Computed values

Compound & Symmetry & Case & Functional & Remark & Result & lab value \\
\hline
Mg3ZnO4 & C2/c & Na substituting for Mg (site 2 of 2), 1 in 12 & HSE & doubtful: the k-mesh, or the interpolation on it, may be too coarse & calculated largest eigenvalue gap in the neighborhood of the Fermi level 4.216 eV; calculated HOMO-LUMO gap 0.172 eV; total spin moment ms of the cell 1 μB; largest on-site spin moment 0.231 μB & - \\
AcRhH6 & #166 & Ni(Rh) defect, substituted fraction x = 1/4 & HSE & - & calculated largest eigenvalue gap in the neighborhood of the Fermi level 2.328 eV; calculated HOMO-LUMO gap 0.000 eV & - \\
3C-SiC & #216 & W(Si) defect, substituted fraction x = 1/27 & HSE & - & calculated largest eigenvalue gap in the neighborhood of the Fermi level 1.349 eV; calculated HOMO-LUMO gap 0.072 eV; total spin moment ms of the cell 2 μB; largest on-site spin moment 0.805 μB & undoped SiC (β (cubic, diamond-type), F-43m): band gap 2.2 eV \\
CaSnN2 & R-3m & neutral Sn vacancy, 28-atom cell & DD-r2SCANH & - & calculated largest eigenvalue gap in the neighborhood of the Fermi level 1.201 eV; calculated HOMO-LUMO gap 0.000 eV; total spin moment ms of the cell 4 μB; largest on-site spin moment 0.462 μB & undoped CaSnN2 (R-3m): band gap 2.3 eV (UV-vis diffuse reflectance) \\
Be2Sn2PAs3 & #5 & Si(P) defect, substituted fraction x = 1/6 & GGA-PBEsol & - & calculated largest eigenvalue gap in the neighborhood of the Fermi level 0.529 eV; calculated HOMO-LUMO gap 0.000 eV & - \\
InGa4AlSb6 & Pm & Ge substituting for Al, 1 in 4 & HSE & - & calculated largest eigenvalue gap in the neighborhood of the Fermi level 0.480 eV; calculated HOMO-LUMO gap 0.000 eV & - \\
Rb$_2$AsH & Cmcm, No. 63 & K dopant on a Rb site, 1/16 substitution & r²SCAN & - & calculated largest eigenvalue gap in the neighborhood of the Fermi level 1.214 eV; calculated HOMO-LUMO gap 1.214 eV & - \\
BaPtAs2O8 & #12 & Sn(As) defect, substituted fraction x = 1/6 & HSE & - & calculated largest eigenvalue gap in the neighborhood of the Fermi level 2.001 eV; calculated HOMO-LUMO gap 1.413 eV; total spin moment ms of the cell 1 μB; largest on-site spin moment 0.561 μB & - \\
In2Al5P2As5 & #8 & V(P)^× defect (next to 4 Al), 42-site supercell & DD-RSH-CAM & - & calculated largest eigenvalue gap in the neighborhood of the Fermi level 0.490 eV; total spin moment ms of the cell 1 μB; largest on-site spin moment 0.054 μB & - \\
MgLa2GeO6 & #148 & In(Ge) defect, substituted fraction x = 1/4 & optB86b-vdW & - & calculated largest eigenvalue gap in the neighborhood of the Fermi level 4.302 eV; calculated HOMO-LUMO gap 0.000 eV & - \\
MgCd3Se2Te2 & #156 & V(Te)^× defect (site 3 of 4), 48-site supercell & CAM-B3LYP & - & calculated largest eigenvalue gap in the neighborhood of the Fermi level 3.162 eV; calculated HOMO-LUMO gap 3.162 eV & - \\
In4GaP4As & I-4m2 & Si substituting for P (next to 4 In), 1 in 12 & GGA-PBEsol & doubtful: it relaxed to a cell whose proportions differ from the given one's by over 8% & calculated largest eigenvalue gap in the neighborhood of the Fermi level 0.371 eV; calculated HOMO-LUMO gap 0.000 eV & - \\
CsRb4Br5 & Immm & K substituting for Rb (site 2 of 2), 1 in 12 & GGA-PBEsol & - & calculated largest eigenvalue gap in the neighborhood of the Fermi level 4.213 eV; calculated HOMO-LUMO gap 4.213 eV & - \\
Ge7SbSi16 & #164 & widely separated impurity pair & HSE & - & calculated largest eigenvalue gap in the neighborhood of the Fermi level 0.572 eV; calculated HOMO-LUMO gap 0.000 eV & - \\
LiScRhSb & #216 & Ni(Rh) defect, substituted fraction x = 1/8 & HSE & - & calculated largest eigenvalue gap in the neighborhood of the Fermi level 0.988 eV; calculated HOMO-LUMO gap 0.000 eV & - \\
Cs2RuCl6 & Fm-3m & Rb substituting for Cs, 1 in 8 & M06-SX & doubtful & calculated largest eigenvalue gap in the neighborhood of the Fermi level 2.157 eV & - \\